First-principles data

Calculations on Na₂Si₂O₅ [P2₁/c, No. 14] with DD-r2SCANH yield a difference between the lowest direct and fundamental band gaps (E_dir − Eg) in DD-r2SCANH of 0.00 eV.
With VASP (PBEsol), we obtain for BP grown in a hydrogen ambient (10^−2 bar, 1100 °C, anion share 0.2) with Be at a doping level of 10^19.2 cm⁻³ and given a post-growth anneal at 925 °C a log10 hole carrier concentration (cm-3) of 19.20, an acceptor ionization energy of 0.0710 eV, a log₁₀ solid solubility (cm⁻³) of 19.73 and a thermodynamic supersaturation of -0.245 eV.
Calculations on TlAlO₂ [Ima2, No. 46] with DFT (r2SCAN) yield a D_calc of 7.31 g/cm^3, a formation energy with respect to competing phases of -9 meV/atom and a crystal binding energy relative to isolated atoms of 5.17 eV/atom.
Calculations on BaZnSbF [P4/nmm] with hybrid DFT (HSE06) yield a computed smallest valence-to-conduction band separation at the same k-point of 0.11 eV.
With DFT (r2SCAN), we obtain for Y₂Ni₂Sn [Immm, No. 71] an atomic volume of 19.8 Å^3/atom.
With DFT (r2SCAN), we obtain for the (001) surface of IrPtGe [Pnma, No. 62] an E_vac − EF of 4.88 eV.
Calculations on the (112̄1) surface of ScOsGe [P6̄2m, No. 189] with RPBE yield an energy of nitrogen adsorption with the revised Perdew–Burke–Ernzerhof (RPBE) functional of -0.70 eV.
With DFT (PBE), we obtain for ordered NbSe₁.₂S₀.₈ [P6̄m2, No. 187] a largest atom-resolved magnetic moment of 0.11 Bohr magnetons, a magnetization of 0.02 T, an absolute spin polarisation at the Fermi level of 9 % and an energy by which FM order is favored over the best competing order of 0.0 meV per magnetic atom.
Calculations on Na₃TaCl₂F₆ [P2₁, No. 4] with r2SCAN+rVV10 yield a computed E_gap of 3.98 eV.
With DFT (r2SCAN), we obtain for Ca₃Ni₇B₂ [R3̄m, No. 166] a net spin moment of 0.00 μ_B/atom.
Calculations on GaAs grown in a hydrogen ambient (10^−1 bar, 900 °C, anion share 0.5) with Be at a doping level of 10^20.7 cm⁻³ and given a post-growth anneal at 400 °C with VASP (PBEsol with hybrid band edges) yield a log10 hole carrier concentration (cm-3) of 20.21, a log10 of the compensating charge concentration in cm⁻³ of 20.08 and a thermodynamic supersaturation of 0.105 eV.
Calculations on Cd₃In₂O₆ [C2/m, No. 12] with DFT (r2SCAN) yield an atomic volume of 13.7 Å^3/atom.
Calculations on BaBi₂O₆ [P3̄1m, No. 162] with DFT (r2SCAN) yield a net spin moment of 0.00 μ_B/atom.
With r2SCAN+rVV10, we obtain for YCuTe2 [P63mc] a net spin moment of 0.00 μ_B/atom.
With VASP (PBE), we obtain for Si(111) with coverages θ_H = 2/3 and θ_Br = 1/3 at strain ε = −2% (remark: counted from the hydrogen-terminated face) a Δ(surface stress) of -0.0216 N/m.
With hybrid DFT (HSE06), we obtain for NiZrS₂ [P3m1, No. 156] a computed E_gap of 0.65 eV.
Calculations on BaIn₂O₄ [P2₁/m, No. 11] with DFT (r2SCAN) yield a net spin moment of 0.00 μ_B/atom.
With DFT (r2SCAN), we obtain for HfAuGa [P6̄m2, No. 187] a bulk modulus K of 146 GPa.
With G₀W₀@r2SCAN, we obtain for YAP (YAlO₃) a computed difference between the direct and fundamental G0W0 band gaps without excitonic effects of 0.00 eV.
When NaMgH3 (Pnma) is measured, the volume is 11.39 Å³/atom (diffraction). Calculations on NaMgH₃ [Pnma, No. 62] with DFT (r2SCAN) yield an atomic volume of 11.0 Å^3/atom.
Experiment gives ThOS (P4/nmm) an optical gap of 2.22 eV (at an unstated temperature, by optical absorption, on a single crystal). Calculations on ThOS [P4/nmm, No. 129] with hybrid DFT (HSE06) yield a computed smallest valence-to-conduction band separation at the same k-point of 2.05 eV.
With DFT (PBE), we obtain for the (0001) surface of Ce₂Hf₄W₉Re₃ [P3̄m1, No. 164] (terminated at a different atomic plane) a surface energy per unit area of 2.04 J m⁻².
With DFT (r2SCAN), we obtain for the (001) surface of ThPS [P4/nmm, No. 129] an E_vac − EF of 3.78 eV.
Calculations on CsCu₂AuS₂ [C2/m, No. 12] with r2SCAN+rVV10 yield a D_calc of 5.41 g/cm^3, a formation energy with respect to competing phases of 29 meV/atom and a crystal binding energy relative to isolated atoms of 3.74 eV/atom.